| Formula | Space group | System | Method | Remark | Result | experimental value |
|---|---|---|---|---|---|---|
| ordered In0.5Ga0.5Se | - | sheet, +0.8% uniaxial strain along a shortest lattice vector | HSE06@PBE | doubtful | valence band maximum below the vacuum level 6.31 eV | - |
| BaO2 | Pnma | at 1.5 GPa | HSE06@PBE | - | calculated bandgap 5.28 eV | - |
| ordered Mg0.5Zn0.5O | C2/m | +3% uniaxial strain along [010] | PBEsol | - | lowest q = 0 optical phonon frequency ν_opt (minus sign if imaginary) 116.4 cm^-1; average high-frequency dielectric constant 4.310; n_avg (long-wavelength limit, mean over directions) 2.076 | - |
| ordered Sn0.375Si0.625 | P3m1 | - | PET-OMat-S (machine-learned potential) | - | lowest q = 0 optical phonon frequency ν_opt (minus sign if imaginary) 35.05 cm^-1 | - |
| FePtPd6 | P4/mmm | on the lattice of FePtNi6 | LAK | - | magnetic moment per atom 0.67 Bohr magnetons per atom | - |
| ordered Sr0.5Ca0.5TiO3 | Cmcm | +1% biaxial strain in the (001) plane | PBEsol | - | mean atomic volume 11.7 Å^3/atom | - |
| CdCl2 | Pbcn | - | PBEsol | - | energy relative to the Pnnm phase 3.25 meV atom⁻¹ | - |
| CuNi2O3 | Cmcm | - | PBE | - | magnetic moment per atom 0.59 Bohr magnetons per atom | - |
| Sr2TiNbO6 | P4/mmm | +1.5% biaxial strain in the (001) plane | PBE | - | a-axis length 4.067 Å; unit cell dimension c 7.943 Å; density 5.207 g/cm3; mean nearest-neighbour distance 2.158 Å; shortest center-to-vertex distance in the Ti coordination polyhedron 1.977 Å; first-shell Ti bond distance (max.) 2.034 Å | - |
| AlN | F-43m | at 3 GPa | GW (G0W0 from PBEsol) | - | calculated Eg^dir 5.749 eV | AlN (F-43m): smallest direct gap = 5.93 eV (film, spectroscopic ellipsometry) |
| HgPtAs2 | R3m | - | PET-MAD-S 1.6 (machine-learned potential) | - | elastic constant C11 88.62 GPa; elastic constant C12 96.39 GPa; elastic constant C13 66.40 GPa; elastic constant C33 78.26 GPa; elastic constant C44 -20.87 GPa | - |
| Fe4Co5Ni | P4/mmm | +1.5% uniaxial strain along [100] | EAM (force field) | - | energy difference ΔE with respect to the unstrained lattice 0.414 meV atom⁻¹; longitudinal stress in uniaxial tension (+) or compression (−) 0.784 GPa | - |
| beta-Co | - | - | PBEsol | doubtful | elastic constant C12 199.4 GPa; Poisson's ratio (Hill) 0.291; longitudinal sound velocity vl (polycrystalline) 6.616 km s⁻¹ | C12 = 160 GPa (298 K), Poisson's ratio = 0.337 (β (fcc), 298 K); Co (P63/mmc): longitudinal speed of sound = 5.73 km/s (polycrystal) |
| LiCrRu2 | Fm-3m | - | PBE | - | a-axis length 5.825 Å; density 8.772 g/cm3; mean nearest-neighbour distance 2.523 Å; shortest center-to-vertex distance in the Cr coordination polyhedron 2.523 Å; first-shell Cr bond distance (max.) 2.523 Å | - |
| ScCu2 | I4/mmm | - | PBE | without LO-TO splitting | highest optical phonon frequency at Γ 252 cm^-1 | - |
| zincblende GaP | - | +2% biaxial strain in the (110) plane, other dimensions held | GW (G0W0 from PBE) | - | calculated Eg^dir 2.317 eV | unstrained GaP (F-43m): smallest direct gap = 2.76 eV (300 K) |
| K2Mn2Nb4O13 | C2/m | - | PBE+U | - | calculated lowest unoccupied minus highest occupied band energy on the Brillouin-zone sampling grid (can exceed the band gap, 0 if smaller than 0.1 eV) 1.67 eV | - |
| w-BN | - | +1.5% uniaxial strain along [0001] | PBE | - | mean atomic volume 6.1 Å^3/atom | unstrained BN (F-43m): volume = 5.91 Å³/atom (diffraction) |
| ordered In4Ge0.5Si0.5O8 | P-1 | at 2 GPa | MACE-MPA-0+D3(BJ) (machine-learned potential) | - | mean atomic volume 12.9 Å^3/atom | - |
| ordered Si0.5Ge0.5O2 | P1 | P1 order with 50% unlike pairs | SevenNet-l3i5+D3(BJ) (machine-learned potential) | - | ΔHf -2.21 eV/atom | - |
| La2O2Se | P-3m1 | -1% biaxial strain in the (0001) plane | PBE | - | lowest q = 0 optical phonon frequency ν_opt (minus sign if imaginary) 98.79 cm^-1 | - |
| Ta3W4Ag | Pm | - | PW91 | doubtful: it includes the strain energy of another functional's geometry | ΔHf 0.15 eV/atom | - |
| TiSSe | P3m1 | - | PBE+D3(BJ) | without LO-TO splitting | highest optical phonon frequency at Γ 358 cm^-1 | - |
| ordered W0.25Mo0.75S2 | Pmm2 | - | GFN1-xTB (tight binding) | doubtful: it relaxed to a cell whose proportions differ from the given one's by over 8% | conduction-band effective mass 0.83 m_0 | - |
| GeBi2Se2Te2 | - | sheet | rVV10 | - | ΔHf -0.15 eV/atom | - |
| W2MoReTe8 | Pm | +1.6% biaxial strain in the (001) plane, other dimensions held | PBE | - | calculated bandgap 0.00 eV | - |
| InGa3O6 | R3 | -2.4% biaxial strain in the (0001) plane | GW (G0W0 from PBE) | - | calculated Eg^dir 4.129 eV | In0.5Ga1.5O3 (alloy, monoclinic beta-Ga2O3 type (dominant), C2/m): band gap = 4.55 eV (film) |
| Sr2ZrNbO6 | I4/m | -2.4% biaxial strain in the (100) plane | CHGNet 0.3.0 (machine-learned potential) | - | mean atomic volume 13.7 Å^3/atom | - |
| Ta5Al2C3 | R-3m | -2% biaxial strain in the (0001) plane | r²SCAN | - | mean atomic volume 13.3 Å^3/atom | - |
| PbZrCl6 | Pmma | - | rVV10 | doubtful | density of states N(E) averaged over approximately EF ± 0.4 eV 0.323 states/eV per atom | - |
| ordered Mg0.5Hg0.5Te5 | C2/m | - | PBEsol | - | ΔHf -0.03 eV/atom | - |
| GeSc2Se2Te2 | I-4m2 | +1.6% biaxial strain in the (001) plane | LDA | - | energy difference ΔE with respect to the unstrained lattice 6.626 meV atom⁻¹; average in-plane stress (tensile positive) 2.548 GPa | - |